Simulation summary

When ScAuIn in P-62m is calculated with r2SCAN meta-GGA, the compression modulus is 104 GPa.

When a neutral missing Mn atom in MnMg<sub>2</sub>F<sub>6</sub> in P4<sub>2</sub>/mnm (manganese chemical potential at its upper limit) is calculated with r²SCAN+rVV10, the energy of formation is 5.00 eV.

We ran r2SCAN meta-GGA on Cu<sub>4</sub>Ni<sub>5</sub> in I4/mmm (remark: the magnetic order is undecided) and found that its magnetization M is 0.29 Bohr magnetons per atom.

When CdMgSeS in Pna2<sub>1</sub> is calculated with r2SCAN meta-GGA, the shear modulus is 17 GPa and the E is 47 GPa.

We ran r2SCAN meta-GGA on Mo<sub>4</sub>InO<sub>6</sub> in P4/mbm and found that its magnetization M is 0.00 Bohr magnetons per atom.

When Ga<sub>2</sub>CuZr in P4/mmm is calculated with r2SCAN meta-GGA, the calculated density is 7.64 g/cm^3, the energy above the lowest-energy combination of other phases is 24 meV atom⁻¹, the cohesive energy (E<sub>coh</sub>) is 4.28 eV/atom and the total density of states (TDOS) at E<sub>F</sub> is 0.32 per eV per atom.

When ZnAuPd<sub>6</sub> in Fm-3m is calculated with DFT (PBEsol), the calculated density is 12.75 g/cm^3, the energy above the lowest-energy combination of other phases is 11 meV atom⁻¹ and the total density of states (TDOS) at E<sub>F</sub> is 1.00 per eV per atom.

When VB<sub>2</sub>O<sub>4</sub> in C2/c is calculated with HSE06 hybrid DFT, the magnetization M is 0.00 Bohr magnetons per atom.

We ran r²SCAN+rVV10 on a (001)-oriented BiScCa surface in P4/nmm and found that its electron work function is 2.32 eV.

When the (100) surface of zircon-type YAsO4 in I41/amd is calculated with HSE06, as a correction to r²SCAN, the EA (HSE06) is 2.88 eV and the HSE06 ionisation potential (IP) is 9.06 eV.

We ran G₀W₀@r²SCAN on InBi<sub>3</sub>O<sub>6</sub> in Cmc2<sub>1</sub> and found that its theoretical E<sub>g</sub>^G₀W₀ is 3.31 eV.

We ran r2SCAN meta-GGA on CuGaTeSe in Cc and found that its calculated density is 5.76 g/cm^3, its energy above the lowest-energy combination of other phases is 14 meV atom⁻¹ and its cohesive energy (E<sub>coh</sub>) is 3.33 eV/atom.

We ran r2SCAN meta-GGA on Pd<sub>3</sub>Na<sub>2</sub>P<sub>3</sub> in Immm and found that its compression modulus is 88 GPa.

When interstitial K in Sb3AsTe6 in P21/m is calculated with the study of a defect (r²SCAN+rVV10, against HSE06's band edges), the energy of formation of the defect with the Fermi energy at the gap centre, in the growth limit that favours it is 0.94 eV and the midgap interstitial formation energy E<sub>form</sub> relative to the elemental phase is -1.20 eV.

We ran r²SCAN+rVV10 on Zn<sub>3</sub>MgCa<sub>2</sub> in R-3m and found that its ΔE<sub>f</sub> is -0.21 eV/atom.

We ran r²SCAN+rVV10 on NiLa<sub>2</sub>P in Cmcm and found that its magnetization M is 0.00 Bohr magnetons per atom.

We ran HSE06 hybrid DFT on NiBaF<sub>4</sub> in Cmc2<sub>1</sub> and found that its theoretical minimum vertical gap between the valence and conduction bands is 6.23 eV, its calculated density is 5.06 g/cm^3 and its energy above the lowest-energy combination of other phases is -1 meV atom⁻¹.

When AgHg2GaSe4 in I-42m is calculated with r2SCAN meta-GGA, the ΔE<sub>f</sub> is -0.40 eV/atom.

In the lab, TiSr2O4 (I4/mmm) shows a volume of 13.58 Å³/atom (diffraction). When Ruddlesden-Popper TiSr<sub>2</sub>O<sub>4</sub> in I4/mmm is calculated with PBE0, the average volume per atom is 13.5 Å³/atom.

When Ti<sub>3</sub>Sc<sub>4</sub>O<sub>12</sub> in P-1 is calculated with G₀W₀@r²SCAN, the theoretical difference between the direct and fundamental G0W0 band gaps without excitonic effects is 0.04 eV.

When Al3SiCN3 in Pm is calculated with HSE06 hybrid DFT, the average volume per atom is 10.4 Å³/atom.

When Cu<sub>8</sub>BaAs<sub>4</sub> in I4/m is calculated with r2SCAN meta-GGA, the calculated density is 7.35 g/cm^3, the energy above the lowest-energy combination of other phases is -19 meV atom⁻¹, the cohesive energy (E<sub>coh</sub>) is 3.71 eV/atom and the total density of states (TDOS) at E<sub>F</sub> is 0.29 per eV per atom.

When CuK<sub>2</sub>P in Cmcm is calculated with HSE06 hybrid DFT, the theoretical band gap is 1.88 eV.

When Ni<sub>4</sub>Co<sub>4</sub>Fe in I4/mmm is calculated with r2SCAN meta-GGA, the calculated density is 9.06 g/cm^3, the energy above the lowest-energy combination of other phases is 51 meV atom⁻¹, the cohesive energy (E<sub>coh</sub>) is 4.68 eV/atom and the total density of states (TDOS) at E<sub>F</sub> is 0.97 per eV per atom.

When Ga<sub>3</sub>InSb<sub>4</sub> in P-43m is calculated with derived from HSE06, and from the study of doping limits (r²SCAN+rVV10, against HSE06's band edges), the width of the Fermi-level window between the doping limits is 1.72 eV.

When the (20-21) surface of Y3GeN2 in P63/mmc is calculated with r2SCAN meta-GGA, the surface energy is 1.26 J/m2.

We ran DFT (PBEsol) on Zr6CoAs2 in P-62m and found that its compression modulus is 136 GPa.

We ran r2SCAN meta-GGA on Ta<sub>16</sub>Al<sub>7</sub>SbO<sub>48</sub> in Fmmm (remark: the magnetic order is undecided) and found that its largest atom-resolved magnetic moment is 0.18 μ_B, its saturation magnetisation μ_0M_s is 0.03 T and its energy by which FM order is favored over the best competing order is -5 meV per magnetic atom.

We ran r²SCAN+rVV10, for its lowest face on FeLa<sub>2</sub>C in Immm and found that its specific surface energy is 0.52 J/m2 and its work function is 2.98 eV.

When a (01-1)-oriented ZrBiO<sub>4</sub> surface in P-1 is calculated with G₀W₀@r²SCAN, with the vacuum from r²SCAN, the G0W0 electron affinity of the most stable surface is 4.45 eV and the E<sub>vac</sub> − E<sub>VBM</sub> (G0W0, lowest-energy surface) is 6.94 eV.

When a (103)-oriented AlPt<sub>4</sub>La<sub>2</sub>Si<sub>3</sub> surface in P-4m2 is calculated with r2SCAN meta-GGA, the surface energy is 1.33 J/m2.

When Pb4SeBr6 (Imm2) is measured, the optical gap is 1.6 eV (single crystal, 298 K, approximate value, reflectance). We ran HSE06 hybrid DFT on Pb4SeBr6 in Cm and found that its theoretical minimum vertical gap between the valence and conduction bands is 2.74 eV.